Within rev-vdW-DF2, ZrTiTe4 (P2/m) (+1% [001] uniaxial strain) is found to have a cell volume per atom of 28.3 Å³ per atom.
Within PBEsol, YTaO4 (I41/a) (at 20 GPa) is found to have a calculated E_gap of 4.17 eV. Experimentally, YTaO4 (phase not stated) at ambient pressure has an optical gap of 5.0 eV (luminescence excitation spectrum).
CaAg2CuF8 (I-4) (constrained to the BaAg2CuF8 lattice) was studied in r²SCAN, where its average nearest-neighbour interatomic distance equals 2.038 Å and its avg. NN distance at the Ca site (8 neighbors) equals 2.434 Å.
Within TASK, LiYBr4 (P2/m) (-1% [010] uniaxial strain) is found to have a calculated E_gap of 4.52 eV.
Ti2TaAlIr4Co8 (Fmm2) was studied in r²SCAN, where its net spin moment equals 0.67 μ_B/atom.
Lu6TaO12 (R-3) was studied in vdW-DF2, where its density of states within about 0.4 eV of the Fermi energy equals 0.476 states/eV per atom.
Within PET-OMat-S (machine-learned potential), Na2SeO4 (Cmcm) (+0.75% [010] uniaxial strain) is found to have a cell volume per atom of 14.6 Å³ per atom. Measurements on unstrained Na2SeO4 (Fddd) find a volume of 13.94 Å³/atom (diffraction).
Within r2SCAN+SOC, TaNb2Mo8 (C2/m) (under biaxial strain of +1% in the (001) plane) is found to have a density of states within about 0.4 eV of the Fermi energy of 0.498 states/eV per atom.
C2H8ClNOPb (P-1) was studied in evGW0@PBEsol, where its calculated minimum direct band gap equals 4.785 eV.
ZrTiGe2O8 (I-4) (under biaxial strain of +1.2% in the (001) plane) was studied in optB88-vdW (remark: doubtful), where its effective mass of electrons equals 7.23 m_e.
Within r²SCAN, Li2US3 (C2/m) (remark: doubtful: it includes the strain energy of another functional's geometry) is found to have an E_f of -1.67 eV atom⁻¹.
C18H14O2Te2 (P-1) was studied in sX-LDA, where its calculated E_gap equals 0.97 eV.
Within WC, niccolite (NiAs) (under biaxial strain of -1.5% in the (10-10) plane) is found to have a cell volume per atom of 13.9 Å³ per atom. Experimentally, unstrained NiAs (P63/mmc) has a volume of 14.07 Å³/atom (diffraction).
Mn3Cd11 (C2/m) was studied in SevenNet-l3i5 (machine-learned potential), where its E_f equals 0.11 eV atom⁻¹.
Within BLYP, LaIrCoO6 (P312) (at 4 GPa) is found to have a density of states within about 0.2 eV of the Fermi energy of 0.479 states/eV per atom, a spin polarization P close to the Fermi level of 9.79 % and a largest local magnetic moment (spin contribution) of 1.042 μ_B.
RuCu5Pd3 (Imm2) was studied in PBEsol, where its net spin moment equals 0.14 μ_B/atom.
Within rev-vdW-DF2, ZrPtSSe3 (Cm) is found to have an E_f of -0.88 eV atom⁻¹.
SnHgSe2 (I-42d) was studied in PET-MAD-S 1.6 (machine-learned potential), where its E_f equals -0.16 eV atom⁻¹.
Within SevenNet-l3i5 (machine-learned potential), B20 CrGe (P213) (-1.5% [111] uniaxial strain) is found to have an energy relative to the unstrained structure of 1.725 meV per atom and a longitudinal stress in uniaxial tension (+) or compression (−) of -2.707 GPa.
Within PBEsol, Co3Zn4 (R-3m) (remark: doubtful: the cells may differ in a second way, such as a distortion that only some of them made, so their differences needn't come from the stated change) is found to have a cell volume per atom of 12.0 Å³ per atom.
RuAl3 (P63/mmc) (under biaxial strain of -1% in the (11-20) plane) was studied in r2SCAN+rVV10, where its density of states within about 0.2 eV of the Fermi energy equals 0.249 states/eV per atom.
Within r²SCAN, Na4Au2I5Cl (C2/m) is found to have a directionally averaged hole effective mass (harmonic mean) of 0.692 m_e.
Sn3S (Pmm2) (under biaxial strain of +3% in the (001) plane) was studied in r²SCAN, where its calculated E_gap equals 0.00 eV.
Within r²SCAN, Cs3K2AuAs2 (R-3m) (remark: doubtful) is found to have a directionally averaged hole effective mass (harmonic mean) of 1.080 m_e.